Simulation summary

- orthorhombic Ga₂BP₃ [#36], uniaxial strain ∥ [010]: +0.75%: r2SCAN static dielectric constant ε0 11
- rock-salt scandium monoselenide, (001) plane strained biaxially by +2%: HSE12s calculated VBM–CBM gap 0.0 eV
- monoclinic PtAgCu₂ [#10]: revTPSS (remark: doubtful: it includes the strain energy of another functional's geometry) E_f 0.0 eV/atom
- cubic HfOsCoGa [#216], using the HfFeCoGa cell parameters: mBEEF net magnetization 0.0 μ_B/atom
- Co2GeS4 [I-42m]: TASK net magnetization 0.0 μ_B/atom
- tetragonal Y₄FeRuNi₂ [#139]: PBEsol (remark: without LO-TO splitting) top zone-centre optical mode 217 1/cm
- Ca2AlGa3Te8 [Pm]: evGW0@PBEsol calculated VBM–CBM gap 1.4 eV
- orthorhombic La₂Ir₂Zn [#71], using the La₂Ni₂Zn cell parameters: BLYP density of states within about 0.2 eV of the Fermi energy 0.711 states/eV per atom
- cubic LaNiBi [#216], +1.2% shear deformation between [001] and [110]: PBEsol lowest ω_opt(Γ) (< 0 if imaginary) 115.9 1/cm
- hexagonal MoNb₄N₅ [#187]: WC cell volume per atom 11 Å³/atom
- tetragonal Ag₂CuAl [#99]: RPA@r²SCAN E_f -0.1 eV/atom
- hcp scandium [#194]: PBEsol cell volume per atom 24 Å³/atom; vs lab value: volume = 24.97 Å³/atom (diffraction)
- tetragonal Ba₄Pb₃O₁₀ [#139]: MACE-MPA-0 (machine-learned potential) (remark: without LO-TO splitting) top zone-centre optical mode 539 1/cm
- orthorhombic MgHf₂O₅ [#63]: PBEsol effective mass of electrons 0.48 m0
- Zr2Si3C4Ge [R3m], at 6 GPa: HSE06 calculated VBM–CBM gap 0.0 eV
- orthorhombic Al₃P₂Sb [#44]: PET-OMAD-S (machine-learned potential) cell volume per atom 23 Å³/atom
- tetragonal FePdPt₂ [#123], uniaxial strain ∥ [110]: +0.75%: PBEsol lowest ω_opt(Γ) (< 0 if imaginary) 105.8 1/cm
- rhombohedral SbAsP₆ [#146]: PBEsol bulk modulus B0 40 GPa
- Be2CdZnSe4 [Amm2]: PET-MAD-S 1.6 (machine-learned potential) cell volume per atom 21 Å³/atom
- cubic Ba₂LuPO₆ [#225], (001) plane strained biaxially by +0.8%: r2SCAN calculated minimum direct band gap 5.104 eV
- tetragonal Ag₂CdZrS₄ [#121], (100) plane strained biaxially by -1.5%: HSE06 lattice parameter c 11.56 angstrom, density 4.602 g cm⁻³, average nearest-neighbor distance ⟨dNN⟩ 2.470 angstrom, shortest S–X distance (X in the first shell) 2.418 angstrom, longest S–neighbour distance in the first coordination sphere 2.567 angstrom, perpendicular strain ε⊥ along the (100) normal 2.202 %
- trigonal Pb₅SnSe₃Te₃ [#156]: HSE06 cell volume per atom 32 Å³/atom
- tetragonal Ag₄Cl₃Br [#121], +1.5% [001] uniaxial strain, lateral dimensions fixed: HISS calculated minimum direct band gap 3.252 eV
- tetragonal InRh₂NiC [#123]: HSE06 bulk modulus B0 230 GPa